{"compound": "LiMgRhAs", "space_group": "F-43m", "method": "PBEsol", "net magnetization [μ_B/atom]": 0.00}
{"compound": "NbSe2Br2", "space_group": "C2/m", "method": "r²SCAN", "high-frequency dielectric constant ε_∞ (r2SCAN)": 6.08}
{"compound": "RaPbF6", "space_group": "R-3", "method": "HSE06", "calculated smallest direct gap [eV]": 5.53}
{"compound": "B2O3", "space_group": "Fdd2", "method": "r²SCAN", "mass density [g/cm3]": 2.15, "E_compound − E_competing phases [meV per atom]": 37, "cohesive energy of the solid [eV atom⁻¹]": 6.65, "measured": "B2O3 (amorphous): density = 1.8 g/cm³ (ambient conditions); B2O3 (phase not stated): cohesive energy = 6.467 eV per atom (heats of formation)"}
{"compound": "anti-ReO3-type Na3N", "method": "r²SCAN", "mass density [g/cm3]": 1.32, "E_compound − E_competing phases [meV per atom]": 248, "cohesive energy of the solid [eV atom⁻¹]": 1.81, "Fermi-level density of states [per eV per atom]": 0.11}
{"compound": "LiSnF3", "space_group": "P4mm", "method": "r²SCAN", "calculated smallest direct gap [eV]": 3.84}
{"compound": "KY(TeO3)2", "space_group": "P21/c", "method": "r²SCAN", "mean atomic volume [Å3/atom]": 17.2, "measured": "KY(TeO3)2 (Pnma): volume = 17.39 Å³/atom (298 K, diffraction)"}
{"compound": "rock-salt ThN", "method": "r2SCAN+rVV10", "mass density [g/cm3]": 11.93, "E_compound − E_competing phases [meV per atom]": -105, "cohesive energy of the solid [eV atom⁻¹]": 7.37, "Fermi-level density of states [per eV per atom]": 0.50, "measured": "density = 11.909 g/cm³ (NaCl-type, 298 K, X-ray density), cohesive energy = 1426 kJ/mol, or 7.39 eV per atom (heats of formation)"}
{"compound": "defect chalcopyrite HgAl2Te4", "method": "evGW0", "calculated bandgap energy [eV]": 2.40}
{"compound": "BaBeGeO4", "space_group": "I-4", "method": "r²SCAN", "remark": "without LO-TO splitting", "highest optical phonon frequency at Γ [cm-1]": 869}
{"compound": "Ba2Pt3O8", "space_group": "R-3m", "system": "temperature: 300", "method": "Boltzmann equation in PET-MAD, on a structure that the potential relaxed and DFT didn't", "fractional contribution of the wave-like channel to κ_ph at T = 300 K from the BTE using a machine-learning potential (MLP) [%]": 3, "four-phonon scattering rate normalized to the total rate for heat-carrying phonons at 300 K (BTE with MLP force constants) [%]": 5, "phonon mean free path at which the normalized cumulative κ_L reaches 0.5 (BTE with an MLFF, T = 300 K) [nm]": 39.7}
{"compound": "ordered Ta0.5Nb0.5C", "space_group": "P63/mmc", "method": "r²SCAN", "E_compound − E_competing phases [meV per atom]": -22}
{"compound": "Zr3O", "space_group": "R32", "method": "r2SCAN+rVV10, from the Fermi surface", "mean plasma frequency [eV]": 1.72}
{"compound": "ScGe2Cl6F", "space_group": "P-6m2", "method": "r2SCAN+rVV10", "enthalpy of formation [eV atom⁻¹]": -1.55}
{"compound": "α-quartz-type BPO4", "method": "r²SCAN", "net magnetization [μ_B/atom]": 0.00}
{"compound": "PbBrCl", "space_group": "P3m1", "method": "rev-vdW-DF2", "mass density [g/cm3]": 5.38, "E_compound − E_competing phases [meV per atom]": 64}
{"compound": "AgMoO2(AsO4)", "space_group": "Pca21", "method": "r2SCANh", "calculated bandgap energy [eV]": 2.58}
{"compound": "Ge2Cl", "space_group": "P-3m1", "method": "r2SCAN+D4", "exfoliation energy [meV Å⁻²]": 8.8}
{"compound": "Li2SrGeO4", "space_group": "Pmn21", "method": "r²SCAN", "net magnetization [μ_B/atom]": 0.00}
{"compound": "V3P", "space_group": "Pm-3n", "method": "a learned potential, at 300 K with vibrations, on a structure that the potential relaxed and DFT didn't", "finite-temperature volume V at 300 K (MLIP, vibrations included) [Å3/atom]": 12.38}
{"compound": "YAlSe3", "space_group": "Pm", "method": "r2SCAN+rVV10", "net magnetization [μ_B/atom]": 0.00}
{"compound": "Cs2HgTe2", "space_group": "Ibam", "method": "r2SCAN+rVV10", "mean atomic volume [Å3/atom]": 45.1}
{"compound": "α-GaF3", "method": "r2SCAN+rVV10", "remark": "without LO-TO splitting", "highest optical phonon frequency at Γ [cm-1]": 661}
{"compound": "PdZrCl6", "space_group": "C2/m", "method": "HSE06+D3", "enthalpy of formation [eV atom⁻¹]": -1.48}
{"compound": "Ba4(O2)Br6", "space_group": "P63mc", "system": "temperature: 300", "method": "Boltzmann equation in r2SCAN+rVV10", "mean phonon thermal conductivity κ_ph at 300 K calculated using r2SCAN with van der Waals corrections [W/(m·K)]": 0.56, "lattice thermal conductivity along the least conductive direction at 300 K (BTE, r2SCAN) [W/(m·K)]": 0.53, "r2SCAN Boltzmann-transport lattice thermal conductivity anisotropy (highest/lowest direction) at 300 K": 1.09, "mean relative phonon linewidth at 300 K (BTE, r2SCAN) [%]": 4.6, "r2SCAN BTE coherent share of κ_lat at 300 K [%]": 31}
{"compound": "BaAsH", "space_group": "Cmcm", "method": "isotropic Eliashberg theory in PBEsol", "superconducting transition temperature from isotropic Eliashberg theory [K]": 3.5}
{"compound": "Hg4B4O8·H2O", "space_group": "C2", "method": "G₀W₀@r2SCAN, before the exciton", "one-shot GW bandgap before subtracting the exciton binding energy [eV]": 5.29}
{"compound": "PbSb2O6-type CaSb2O6", "space_group": "P-31m", "method": "HSE06", "remark": "without LO-TO splitting", "highest optical phonon frequency at Γ [cm-1]": 682}
{"compound": "Ca4Pt3", "space_group": "P4/mmm", "method": "r²SCAN", "spectral bandwidth of optical hyperbolicity [eV]": 0.00, "chroma C*": 19, "lightness index L*": 87, "a*": -6, "CIE 1976 colour parameter b*": 18, "lowest principal plasma energy [eV]": 2.38}
{"compound": "IrGeAs", "space_group": "Pmn21", "method": "HSE06", "calculated smallest direct gap [eV]": 0.83, "calculated E_gap with SO coupling [eV]": 0.32}
{"compound": "Li4CuH3", "space_group": "R-3m", "method": "vdW-DF3-opt2", "mass density [g/cm3]": 2.19, "E_compound − E_competing phases [meV per atom]": 41, "Fermi-level density of states [per eV per atom]": 0.10}
{"compound": "Ag2ZrBr6", "space_group": "R-3", "method": "r2SCAN+D4", "minimum eigenvalue of the hole effective-mass tensor [mₑ]": 2.22, "hole effective mass in the heaviest direction [mₑ]": 9.88, "energy separation to the next band at the valence band maximum [eV]": 0.24, "mean valence-band hole mass parallel to the layers [mₑ]": 2.22}